Benchmark for westerveldite (FeAs)

Volume: calculated: SevenNet-l3i5 (machine-learned potential) 13.46 Å³/atom; CHGNet 0.3.0 (machine-learned potential) 13.3 Å³/atom; PET-OMat-S (machine-learned potential) 13.36 Å³/atom; PBE 13.53 Å³/atom; MACE-MPA-0 (machine-learned potential) 13.18 Å³/atom; LDA 12.64 Å³/atom; r2SCAN+rVV10 13.74 Å³/atom; r²SCAN 14.01 Å³/atom; PBEsol 12.91 Å³/atom; rev-vdW-DF2 13.32 Å³/atom | lab: 13.82 Å³/atom (diffraction); 13.81 Å³/atom (diffraction)
Bulk modulus: calculated: r²SCAN 95 GPa | lab: 113.5 GPa (orthorhombic MnP-type, powder, 300 K, x-ray diffraction in diamond anvil cell)
Band gap: calculated: WC 0.00 eV; revPBE 0.00 eV; PBE+D2 0.00 eV; LAK 0.00 eV; r²SCAN 0.00 eV; LDA 0.00 eV; vdW-DF-cx 0.00 eV; SCAN 0.00 eV; PBE 0.00 eV; rev-vdW-DF2 0.00 eV; PBEsol 0.00 eV; rSCAN 0.00 eV; r2SCAN+rVV10 0.00 eV | lab: 0 eV (metallic, no gap)
Formation energy: calculated: PBE -0.218 eV/atom; r2SCAN+rVV10 -0.139 eV/atom; rev-vdW-DF2 -0.255 eV/atom; r²SCAN -0.105 eV/atom; PBEsol -0.317 eV/atom; MACE-MPA-0 (machine-learned potential) -0.225 eV/atom; PET-OMat-S (machine-learned potential) -0.199 eV/atom | lab: -43.51 kJ/mol, or -0.2255 eV/atom (formation enthalpy, westerveldite, 298.15 K)
Density: calculated: r2SCAN+rVV10 7.88 g/cm³; PBE 8.024 g/cm³; PBEsol 8.41 g/cm³; r²SCAN 7.75 g/cm³ | lab: 7.83 g/cm³ (298 K); 7.85 g/cm³ (300 K); 7.8 g/cm³